When Mn2AsTe (Pna21) is calculated with r²SCAN, the largest site-resolved magnetic moment is 4.17 Bohr magnetons, the saturation magnetic polarisation Js is 0.95 T, the magnitude of the spin polarisation of the Fermi-level density of states is 100 % and the magnetic energy difference ΔE = E_other − EFM (lowest-energy other order) is 18 meV per magnetic atom.
We ran HSE06 on ZnCr2O5 (Cmcm) and found that its largest site-resolved magnetic moment is 1.59 Bohr magnetons, its saturation magnetic polarisation Js is 0.00 T and its magnetic energy difference ΔE = E_other − EFM (lowest-energy other order) is -26 meV per magnetic atom.
When CuHf2V6O18 (P-1) is calculated with HSE06, the largest site-resolved magnetic moment is 0.74 Bohr magnetons and the saturation magnetic polarisation Js is 0.00 T.
We ran r²SCAN+U on ZnNiMn3O8 (R-3m) and found that its largest site-resolved magnetic moment is 2.70 Bohr magnetons, its saturation magnetic polarisation Js is 0.58 T and its magnetic energy difference ΔE = E_other − EFM (lowest-energy other order) is -18 meV per magnetic atom.
We ran r²SCAN on NaCa14B5N15 (P4/m) (remark: the magnetic order is undecided) and found that its largest site-resolved magnetic moment is 0.69 Bohr magnetons, its saturation magnetic polarisation Js is 0.01 T and its magnitude of the spin polarisation of the Fermi-level density of states is 26 %.
When SrNiSi2O6 (C2/c) is calculated with r²SCAN+U, the largest site-resolved magnetic moment is 1.73 Bohr magnetons, the saturation magnetic polarisation Js is 0.00 T and the magnetic energy difference ΔE = E_other − EFM (lowest-energy other order) is -2 meV per magnetic atom.
When Ca7AgZn8O16 (Pm) is calculated with r²SCANh, the largest site-resolved magnetic moment is 0.40 Bohr magnetons, the saturation magnetic polarisation Js is 0.00 T and the magnetic energy difference ΔE = E_other − EFM (lowest-energy other order) is -5 meV per magnetic atom.
We ran r²SCAN on Cu6MnTiSb6F42 (R-3) (remark: the magnetic order is undecided) and found that its largest site-resolved magnetic moment is 4.22 Bohr magnetons, its saturation magnetic polarisation Js is 0.07 T and its magnetic energy difference ΔE = E_other − EFM (lowest-energy other order) is 0.0 meV per magnetic atom.
When SnTaS3 (P1) is calculated with r²SCAN+rVV10, the largest site-resolved magnetic moment is 0.26 Bohr magnetons, the saturation magnetic polarisation Js is 0.00 T, the magnitude of the spin polarisation of the Fermi-level density of states is 0.00 % and the magnetic energy difference ΔE = E_other − EFM (lowest-energy other order) is -8 meV per magnetic atom.
We ran r²SCAN on Y5MnSi3 (Pbcm) and found that its largest site-resolved magnetic moment is 3.92 Bohr magnetons, its saturation magnetic polarisation Js is 0.14 T, its magnitude of the spin polarisation of the Fermi-level density of states is 38 % and its magnetic energy difference ΔE = E_other − EFM (lowest-energy other order) is 7 meV per magnetic atom.
When Sr16Ca7NiTiW7O48 (P1) is calculated with r²SCANh, the largest site-resolved magnetic moment is 1.80 Bohr magnetons and the saturation magnetic polarisation Js is 0.02 T.
We ran r²SCAN on Gd5Rh11 (P3m1) (remark: the magnetic order is undecided) and found that its largest site-resolved magnetic moment is 7.11 Bohr magnetons, its saturation magnetic polarisation Js is 1.44 T, its magnitude of the spin polarisation of the Fermi-level density of states is 15 % and its magnetic energy difference ΔE = E_other − EFM (lowest-energy other order) is 3 meV per magnetic atom.
We ran r²SCANh on Au2Ti5Sn17O48 (C2) (remark: the magnetic order is undecided) and found that its largest site-resolved magnetic moment is 0.42 Bohr magnetons, its saturation magnetic polarisation Js is 0.00 T and its magnetic energy difference ΔE = E_other − EFM (lowest-energy other order) is -0.1 meV per magnetic atom.
Measurements on CoCl2 (rhombohedral, R-3m) find an ordered moment of 3.1 μB (for Co, neutron diffraction). When CoCl2 (P4_2/nmc) is calculated with r²SCAN+U+rVV10, the largest site-resolved magnetic moment is 2.57 Bohr magnetons, the saturation magnetic polarisation Js is 0.00 T and the magnetic energy difference ΔE = E_other − EFM (lowest-energy other order) is -27.2 meV per magnetic atom.
When Cs5Ir14O28 (P-6) is calculated with r²SCAN (remark: the magnetic order is undecided), the largest site-resolved magnetic moment is 0.30 Bohr magnetons, the saturation magnetic polarisation Js is 0.13 T, the magnitude of the spin polarisation of the Fermi-level density of states is 59 % and the magnetic energy difference ΔE = E_other − EFM (lowest-energy other order) is 0.0 meV per magnetic atom.
We ran r²SCAN+U on GdCu31O48 (R3) and found that its largest site-resolved magnetic moment is 6.75 Bohr magnetons and its saturation magnetic polarisation Js is 0.08 T.
When HfCo2Ni6Pt19Ag6Au2 (P-3m1) is calculated with r²SCAN (remark: the magnetic order is undecided), the largest site-resolved magnetic moment is 2.23 Bohr magnetons, the saturation magnetic polarisation Js is 0.00 T, the magnitude of the spin polarisation of the Fermi-level density of states is 0.00 % and the magnetic energy difference ΔE = E_other − EFM (lowest-energy other order) is -2.2 meV per magnetic atom.
When EuTiO3 (I4/mcm) is measured, the saturation moment per atom is 1.386 μB (powder, in a saturating field, 1.3 K, saturation magnetisation above 1.4 T). We ran r²SCAN on cubic EuTiO3 (remark: the magnetic order is undecided) and found that its largest site-resolved magnetic moment is 6.68 Bohr magnetons, its saturation magnetic polarisation Js is 0.00 T and its magnetic energy difference ΔE = E_other − EFM (lowest-energy other order) is -4 meV per magnetic atom.
We ran r²SCAN on U2BiSe (R-3m) and found that its largest site-resolved magnetic moment is 2.72 Bohr magnetons, its saturation magnetic polarisation Js is 0.00 T, its magnitude of the spin polarisation of the Fermi-level density of states is 0.00 % and its magnetic energy difference ΔE = E_other − EFM (lowest-energy other order) is -31 meV per magnetic atom.
When Y5ZrN6 (P6_3/mmc) is calculated with r²SCAN (remark: the magnetic order is undecided), the largest site-resolved magnetic moment is 0.20 Bohr magnetons, the saturation magnetic polarisation Js is 0.00 T, the magnitude of the spin polarisation of the Fermi-level density of states is 0.00 % and the magnetic energy difference ΔE = E_other − EFM (lowest-energy other order) is -1 meV per magnetic atom.
We ran r²SCAN on LuMg2 (Cmcm) (remark: the magnetic order is undecided) and found that its largest site-resolved magnetic moment is 0.21 Bohr magnetons, its saturation magnetic polarisation Js is 0.05 T, its magnitude of the spin polarisation of the Fermi-level density of states is 20 % and its magnetic energy difference ΔE = E_other − EFM (lowest-energy other order) is 2 meV per magnetic atom.
When VCu5Sn2 (Pm) is calculated with HSE06 (remark: the magnetic order is undecided), the largest site-resolved magnetic moment is 2.58 Bohr magnetons, the saturation magnetic polarisation Js is 0.00 T and the magnetic energy difference ΔE = E_other − EFM (lowest-energy other order) is -118 meV per magnetic atom.
When Eu2B2O5 (P-1) is calculated with r²SCAN (remark: the magnetic order is undecided), the largest site-resolved magnetic moment is 6.70 Bohr magnetons, the saturation magnetic polarisation Js is 1.31 T and the magnetic energy difference ΔE = E_other − EFM (lowest-energy other order) is 1 meV per magnetic atom.
When Ba15Cu8PdW8O48 (Pmm2) is calculated with r²SCAN+U, the largest site-resolved magnetic moment is 0.73 Bohr magnetons, the saturation magnetic polarisation Js is 0.00 T and the magnetic energy difference ΔE = E_other − EFM (lowest-energy other order) is -20 meV per magnetic atom.
When K2CuV2O8 (P2_1) is calculated with r²SCAN+U (remark: the magnetic order is undecided), the largest site-resolved magnetic moment is 0.77 Bohr magnetons, the saturation magnetic polarisation Js is 0.06 T and the magnetic energy difference ΔE = E_other − EFM (lowest-energy other order) is 0.0 meV per magnetic atom.
We ran HSE06 on Nb7V8AsO32 (P1) (remark: the magnetic order is undecided) and found that its largest site-resolved magnetic moment is 1.49 Bohr magnetons, its saturation magnetic polarisation Js is 0.18 T and its magnetic energy difference ΔE = E_other − EFM (lowest-energy other order) is -16 meV per magnetic atom.
As measured, Co2B (I4/mcm) has an ordered moment of 0.8 μB (tetragonal CuAl2-type, for Co). We ran r²SCAN on Co2B (I4/mcm) and found that its largest site-resolved magnetic moment is 1.43 Bohr magnetons, its magnitude of the spin polarisation of the Fermi-level density of states is 45 % and its magnetic energy difference ΔE = E_other − EFM (lowest-energy other order) is 46 meV per magnetic atom.
When HgMnO3 (P-1) is calculated with r²SCAN+U, the largest site-resolved magnetic moment is 2.61 Bohr magnetons, the saturation magnetic polarisation Js is 0.00 T and the magnetic energy difference ΔE = E_other − EFM (lowest-energy other order) is -9 meV per magnetic atom.
We ran r²SCAN+U on Ni6In2O9 (R-3) and found that its largest site-resolved magnetic moment is 1.67 Bohr magnetons, its saturation magnetic polarisation Js is 0.00 T and its magnetic energy difference ΔE = E_other − EFM (lowest-energy other order) is -55 meV per magnetic atom.
When CuAl2O4 (P4_122) is calculated with r²SCAN+U, the largest site-resolved magnetic moment is 0.72 Bohr magnetons, the saturation magnetic polarisation Js is 0.00 T and the magnetic energy difference ΔE = E_other − EFM (lowest-energy other order) is -14 meV per magnetic atom.
When Co3Ir4Al (P4/mmm) is calculated with r²SCAN, the largest site-resolved magnetic moment is 2.16 Bohr magnetons, the saturation magnetic polarisation Js is 0.42 T and the magnitude of the spin polarisation of the Fermi-level density of states is 8 %.
When Mn7SiSb2 (I4mm) is calculated with r²SCAN, the largest site-resolved magnetic moment is 4.15 Bohr magnetons, the saturation magnetic polarisation Js is 0.18 T, the magnitude of the spin polarisation of the Fermi-level density of states is 51 % and the magnetic energy difference ΔE = E_other − EFM (lowest-energy other order) is -134 meV per magnetic atom.